Calculated properties

[r²SCAN] orthorhombic AlHfF7(110) surface (space group Pnma, #62), another cut: γ_surf = 0.7 J m-2
[HSE] monoclinic CuB2C8N8 (space group C2/m, #12): calculated band gap Eg = 4.8 eV
[r²SCAN+U] orthorhombic WO3 (space group P212121, #19): calculated band gap Eg = 3.3 eV [expt.: WO3 (monoclinic, P21/c): band gap 2.61 eV (powder, UV-vis diffuse reflectance)]
[r²SCAN] cubic Th6Pd16Al7 (space group Fm-3m, #225): net magnetization = 0.0 μ_B/atom